First-principles data

Calculations on orthorhombic Hf1 O4 S4 W3 in Cmmm, orthorhombic with DFT-r2SCAN (remark: doubtful: it includes the strain energy of another functional's geometry) yield a formation energy of -1.42 eV atom⁻¹.
Calculations on orthorhombic Ga2 In6 S1 Te7 in Amm2, orthorhombic with DFT-PBE yield a formation energy of -0.30 eV atom⁻¹.
With DFT-PBEsol, we obtain for CoMo in Pm-3m (remark: not the ground state) a ρ of 9.914 g/cm³, an average nearest-neighbor distance of 2.564 Å, a cell length a of 2.960 Å and an avg. NN distance at the Mo site (8 neighbors) of 2.564 Å.
Calculations on a sheet of plumbous oxide (+1% in-plane biaxial strain) with HSE06@PBE yield a theoretical direct gap Eg,dir of 3.586 eV.
With B3LYP, we obtain for cubic K2TeCl6 in Fm-3m (at 1 GPa) a theoretical band gap Eg of 3.48 eV.
With DFT-PBEsol, we obtain for orthorhombic Co2 Fe2 Mn1 Ni7 in Pmmm, orthorhombic an electronic DOS in a window of about ±0.4 eV centered on the Fermi energy of 0.882 states/eV per atom, a spin polarisation near the Fermi level of -39.54 % and a maximum local spin moment of 3.089 μ_B.
With DFT-PBE, we obtain for rhombohedral C1 N3 Ti4 in R-3m, rhombohedral an electronic DOS in a window of about ±0.2 eV centered on the Fermi energy of 0.356 states/eV per atom.
Calculations on rhombohedral As2 Se1 Te2 in R3m, rhombohedral with PBE+D4 (remark: doubtful: the gap is so narrow that the bands may be inverted) yield a conduction-band effective mass of 0.06 m0.
Experiment gives unstrained Al2 Cu1 (I4/mcm) a volume of 14.96 Å³/atom (diffraction). With EAM (force field), we obtain for monoclinic Al2 Cu1 in C2/m, monoclinic (ε_biax = -1% in the (001) plane) a cell volume per atom of 13.3 Å³/atom.
Calculations on a sheet of SnSe2 with DFT-PBEsol yield a theoretical band gap Eg of 0.74 eV.
Calculations on rhombohedral Ge1 Si3 in R3m, rhombohedral with GW (G0W0 from PBE) yield a theoretical band gap Eg of 1.04 eV.
With DFT-PBEsol, we obtain for monoclinic Al1 In1 N2 in Cm, monoclinic (uniaxial [010] strain of -1.5%) a total energy per atom referenced to zero strain of 2.065 meV per atom and a uniaxial stress (+ tensile, − compressive) of -3.367 GPa.
In experiments on NiSi (Pnma), the formation enthalpy is -20.6 kcal/mol (298 K). Calculations on hexagonal nickel monosilicide in P63/mmc, hexagonal with DFT-PBEsol yield a formation energy of -0.49 eV atom⁻¹.
Calculations on Cd6SSe2Te3 in Cm (-2.25% biaxial strain in the (001) plane) with Stillinger-Weber (force field) yield a cell volume per atom of 29.4 Å³/atom.
With Vashishta (force field), we obtain for 3C-SiC in F-43m (-0.75% uniaxial strain along [110]) a total energy per atom referenced to zero strain of 0.615 meV per atom and a uniaxial stress (+ tensile, − compressive) of -2.543 GPa.
With DFT-PBE, we obtain for orthorhombic Co2 Mn2 N1 in Cmmm, orthorhombic (uniaxial [100] strain of +1.5%) a cell volume per atom of 10.5 Å³/atom.
Calculations on lonsdaleite germanium (uniaxial [11-20] strain of +0.5%) with GFN1-xTB (tight binding) yield a lowest zone-center optical phonon frequency (negative if imaginary) of 48.91 cm-1.
With DFT (LDA), we obtain for InAlSb2 in R3m (at 8 GPa) a theoretical direct gap Eg,dir of 1.097 eV.
Calculations on orthorhombic Nb1 O8 Ti1 V2 in Cmm2, orthorhombic (shear strain of +3.38% between the [001] and [100] directions) with DFT-PBE yield an electronic DOS in a window of about ±0.4 eV centered on the Fermi energy of 0.372 states/eV per atom, a spin polarisation near the Fermi level of 87.87 % and a maximum local spin moment of 1.068 μ_B.
With DFT-r2SCAN, we obtain for a sheet of Mg2Br3F (remark: doubtful) a VBM depth below vacuum of 6.61 eV.
With PET-OMAD-S (machine-learned potential), we obtain for hexagonal Al1 In1 O3 in P63/mmc, hexagonal (ε_biax = +1% in the (10-10) plane) a lowest zone-center optical phonon frequency (negative if imaginary) of 89.68 cm-1.
Calculations on hexagonal Ag1 Cu2 Sn1 in P-6m2, hexagonal with PET-OMat-S (machine-learned potential) yield a lowest zone-center optical phonon frequency (negative if imaginary) of 72.54 cm-1.
Calculations on monoclinic Ge7 Si1 in C2/m, monoclinic (ε_biax = -0.5% in the (001) plane) with DFT (LDA) yield a total energy per atom referenced to zero strain of 0.608 meV per atom and a mean in-plane stress (negative in compression) of -0.914 GPa.
Calculations on orthorhombic Ba2 O6 Ti1 Zr1 in Amm2, orthorhombic (uniaxial [100] strain of +0.5%) with LDA+U yield a hole eff. mass (directional harmonic avg.) of 1.341 m0.
Calculations on orthorhombic Cd1 Ge4 O10 Zn1 in Amm2, orthorhombic (ε_biax = -0.8% in the (001) plane) with DFT-PBEsol yield a conduction-band effective mass of 0.21 m0.
With DFT-PBEsol, we obtain for Ag2Au in P63/mmc (at 6 GPa) an electronic DOS in a window of about ±0.2 eV centered on the Fermi energy of 0.250 states/eV per atom.
Calculations on rhombohedral Al1 Ga1 N2 in R-3m, rhombohedral with DFT-PBE yield a static relative permittivity of 34.6.
With DFT-PBEsol, we obtain for trigonal Au1 Bi2 Ga1 in P3m1, trigonal (remark: doubtful) an average vF of 6.239 10⁵ m/s.
With DFT-PBE, we obtain for hexagonal molybdenum monophosphide in P63/mmc, hexagonal (uniaxial [1-100] strain of -1.5%) a total energy per atom referenced to zero strain of 2.730 meV per atom and a uniaxial stress (+ tensile, − compressive) of -4.081 GPa.
With DFT-PBEsol, we obtain for MnCo2Pt3Ni2 in P4mm (remark: doubtful) a unit cell dimension c of 13.98 Å.
Calculations on rhombohedral Hf2 O10 Zr3 in R-3m, rhombohedral (at 7.5 gigapascals) with DFT-r2SCAN yield a theoretical band gap Eg of 3.97 eV.
With DFT-PBE, we obtain for rhombohedral Hg1 Pb1 Te2 in R-3m, rhombohedral a lowest zone-center optical phonon frequency (negative if imaginary) of 35.06 cm-1.